Simulation summary

GGA-PBE predicts that rhombohedral VNbCP (space group R3m, No. 160) has an electronic density of states near the Fermi level (within about 0.2 eV) of 0.599 states/eV per atom and a mean Fermi speed of 3.371 10⁵ m/s. LDA predicts that orthorhombic Ta-Re compound TaRe (space group Cmmm, No. 65) (+1% uniaxial strain along [010]) has an electronic density of states near the Fermi level (within about 0.2 eV) of 0.525 states/eV per atom, a mean Fermi speed of 7.061 10⁵ m/s, a strain energy per atom of 1.646 meV per atom and a uniaxial normal stress (compression negative) of 3.223 GPa. GGA-PBEsol predicts that trigonal sodium cobalt nickel oxide (Na₂CoNiO₄) (space group P-3m1, No. 164) (+1.6% biaxial strain in the (0001) plane) has an electronic density of states near the Fermi level (within about 0.2 eV) of 0.351 states/eV per atom, a spin polarization near E_F of 76.89 %, a maximum atom-resolved spin moment of 0.734 Bohr magnetons, a strain energy per atom of 4.745 meV per atom and a mean in-plane stress σ_∥ (positive = tensile) of 5.126 GPa. LDA gives L12 CoNi3 (space group Pm-3m) an electronic density of states near the Fermi level (within about 0.2 eV) of 1.528 states/eV per atom, a mean Fermi speed of 2.332 10⁵ m/s, a spin polarization near E_F of -78.09 % and a maximum atom-resolved spin moment of 1.644 Bohr magnetons. In the lab, CoNi3 (alloy, Fm-3m) shows an ordered moment of 1.9 μB (for Co, neutron diffuse scattering). r²SCAN predicts that beta-molybdenum digermanide (space group I4/mmm, No. 139) (+1% biaxial strain in the (001) plane, other dimensions held) has an electronic density of states near the Fermi level (within about 0.2 eV) of 0.150 states/eV per atom, a strain energy per atom of 3.871 meV per atom and a mean in-plane stress σ_∥ (positive = tensile) of 4.191 GPa. GGA-PBE gives MgSiAs2 (space group R-3m) (+3% biaxial strain in the (0001) plane, other dimensions held) an electronic density of states near the Fermi level (within about 0.2 eV) of 0.510 states/eV per atom, a mean Fermi speed of 5.643 10⁵ m/s, a strain energy per atom of 18.37 meV per atom and a mean in-plane stress σ_∥ (positive = tensile) of 4.584 GPa. r²SCAN predicts that rhombohedral copper indium oxide (space group R3m, No. 160) has an electronic density of states near the Fermi level (within about 0.2 eV) of 0.379 states/eV per atom and a mean Fermi speed of 1.835 10⁵ m/s. r²SCAN gives orthorhombic hafnium zirconium titanium silicide (HfZr₂TiSi₄) (space group Pmm2, No. 25) (at 3 GPa) an electronic density of states near the Fermi level (within about 0.2 eV) of 0.375 states/eV per atom. LDA predicts that MnFeNi6 (space group P4/mmm) has an electronic density of states near the Fermi level (within about 0.2 eV) of 0.863 states/eV per atom, a spin polarization near E_F of -26.44 % and a maximum atom-resolved spin moment of 3.099 Bohr magnetons. GGA-PBE predicts that LiZr2NiIn (space group Cmmm) has an electronic density of states near the Fermi level (within about 0.2 eV) of 0.854 states/eV per atom, a polycrystalline shear modulus in the Voigt-Reuss-Hill approximation of 37.21 GPa, a Hill-averaged Young's modulus of 96.02 GPa, a ν_VRH of 0.290, a speed of sound (longitudinal, polycrystalline) of 4.401 km s⁻¹ and a v_t (polycrystal) of 2.393 km s⁻¹. GGA-PBE gives orthorhombic Mn-Fe-Pt-Zn compound Mn₂FePtZn₄ (space group Pmmm, No. 47) (+2% uniaxial strain along [100], other dimensions held) an electronic density of states near the Fermi level (within about 0.2 eV) of 0.581 states/eV per atom, a spin polarization near E_F of -52.44 % and a maximum atom-resolved spin moment of 3.610 Bohr magnetons. GGA-PBE gives orthorhombic Mg-Hf-Nb compound MgHf₂Nb (space group Pmm2, No. 25) an electronic density of states near the Fermi level (within about 0.2 eV) of 1.030 states/eV per atom and a mean Fermi speed of 2.150 10⁵ m/s.